Formula; Symmetry; System; Method; Remark; Result; measured
LT-ZrMo₂O₈; -; -1% uniaxial deformation along [001]; DFT (r2SCAN); -; "maximum first-shell Mo–neighbour separation r_max 1.813 Å; average strain perpendicular to the loading direction 0.316 %"; -
sodium rubidium bismuth sulfide (NaRbBi₂S₄); C2; -; DFT (r2SCAN); -; "lattice parameter a 8.748 Å; lattice parameter b 8.949 Å; unit-cell edge length c 7.160 Å; density ρ 4.615 g cm⁻³; ⟨d_NN⟩ 2.706 Å; β angle of the conventional unit cell 122.8 deg"; -
As1 La1 O3; R3m; -; DFT (r2SCAN); -; enthalpy of formation -2.59 eV per atom; -
Ga1 In2 Se1 Te2; P3̄m1; -; SevenNet-0 (machine-learned potential); -; V/N 28.2 A^3/atom; -
intermetallic Au₂Mg₃; R3̄m; -; DFT (r2SCAN); without LO-TO splitting; ω_max(Γ) 254 cm⁻¹; -
cesium cadmium phosphide (CsCdP); P4/nmm; -; TM; -; calculated band gap 0.48 eV; -
As1 Ca1 Cl1 Hg1; R3̄m; -; PET-OMAD-S+D3(BJ) (machine-learned potential); -; "VRH shear modulus G 17.70 GPa; VRH Young's modulus 47.54 GPa; second-order elastic constant C11 91.72 GPa; second-order elastic constant C12 50.46 GPa; second-order elastic constant C13 34.55 GPa; second-order elastic constant C33 55.41 GPa"; -
Pb3 Se2 Te2 Zn1; R3m; -; DFT (r2SCAN); -; hole effective mass m_h* harmonically averaged over directions 0.695 m_e; -
ordered Ga₀.₄Al₀.₆As; R3m; -; DFT-PBEsol; -; enthalpy of formation -0.39 eV per atom; -
Cd3 Hg1 S2 Te2; P3m1; +2% uniaxial deformation along [0001]; MACE-MPA-0 (machine-learned potential); -; lowest Γ-point phonon frequency excluding acoustic modes (imaginary reported as negative) 23.58 cm⁻¹; -
rock-salt CaTe; Fm3̄m; -; PET-OMAD-S (machine-learned potential); -; V/N 31.1 A^3/atom; volume = 31.93 Å³/atom (diffraction)
As1 Lu1 Nb1 O8 Y1; I4̄m2; -; DFT-PBEsol; -; elastic Debye temperature θ_D 412.1 K; -